Calculated properties

Compound  Symmetry  Case  Functional  Remark  Formation energy [eV/atom]  experiment
NbRuCo2  Pmm2  -  DFT-PBE  doubtful: it includes the strain energy of another functional's geometry  -0.14  -
TiSiC2  P63mc  -  DFT-PBE  -  -0.13  -
cubic PbZrO3  Pm-3m  -  DFT-PBEsol  -  -2.48  -
P2S5  Fdd2  -  BLYP  doubtful: it includes the strain energy of another functional's geometry  0.03  P2S5 (P-1): formation enthalpy = -186 kJ/mol
Mn2FeCo  Pmm2  -  DFT-PBE  doubtful  0.02  -
Co2Ni2Cu  R-3m  -  DFT-r2SCAN  doubtful: it includes the strain energy of another functional's geometry  0.05  -
Sn2GeSiO8  Cmm2  -  DFT (LDA)  -  -2.27  -
KTaO3  R3m  -  vdW-DF-C09  -  -2.97  KTaO3 (perovskite, Pm-3m): formation enthalpy = -1408 kJ/mol (powder, calorimetry)
HgAsSe2  R-3m  -  PBEsol+D3(BJ)  -  -0.09  -
Na3Cl2Br  Immm  -  PBE+D3(BJ)  doubtful: it includes the strain energy of another functional's geometry  -1.90  -
NaLaZr2O6  P4/mmm  -  LAK  doubtful: it includes the strain energy of another functional's geometry  -3.51  -
HfZrV2S8  P2/m  spins ferromagnetic  DFT (LDA)  doubtful: it includes the strain energy of another functional's geometry  -1.29  -